compound	symmetry	theory	remark	result	measured
MgZnAl2	Cmcm	GGA-PBEsol	-	magnetization M 0.00 μB/atom	-
Na7S2Cl3	P3m1	r2SCAN+rVV10	-	magnetization M 0.00 μB/atom	-
K2LiScH6	Fm-3m	the Bethe-Salpeter equation (on r2SCAN's bands)	-	Eb^BSE (lowest singlet exciton) 1.763 eV; E(first bright exciton) − E(S1) 139 meV; energy of the first non-dark singlet exciton relative to the lowest singlet 139 meV; total oscillator strength of the lowest bright exciton 3.63 per nm³; oscillator strength of the first bright exciton along its strongest polarization direction 3.6 per nm³; energy of the lowest singlet exciton relative to the lowest triplet 267.0 meV	-
thallium tantalum selenide (Tl3TaSe4)	I-43m	r2SCAN+rVV10	-	magnetization M 0.00 μB/atom	-
Ti2VAu	P4_2/mmc	LDA	-	magnetization M 0.00 μB/atom	-
polar Dion–Jacobson phase CsNdNb2O7	-	r²SCAN	-	ρ_calc 5.66 g/cc; energy above the lowest-energy combination of other phases 13 meV atom⁻¹	-
Tl2Mg(CO3)2	R-3m	HSE	-	calculated E_gap 4.48 eV	-
LiCu2	R-3m	optB86b-vdW	-	volume 12.1 Å³ per atom	-
NbO2I	Pnma	HSE	-	calculated smallest direct band-gap energy Eg,dir 1.90 eV	-
B1 lead telluride	-	r2SCAN+rVV10	without LO-TO splitting	highest optical phonon frequency at Γ 35 cm⁻¹	highest zone-centre phonon 25.81 cm⁻¹ (rocksalt, single crystal, 100 K, inelastic neutron scattering)
CsZn4Sb3	R-3m	r²SCAN	-	ΔHf -0.21 eV per atom	-
rock-salt PbSe	Fm-3m	r2SCAN+rVV10	-	min ω_opt(Γ) 44 cm⁻¹; highest zone-centre phonon wavenumber with the longitudinal-optical (LO) correction 148 cm⁻¹	-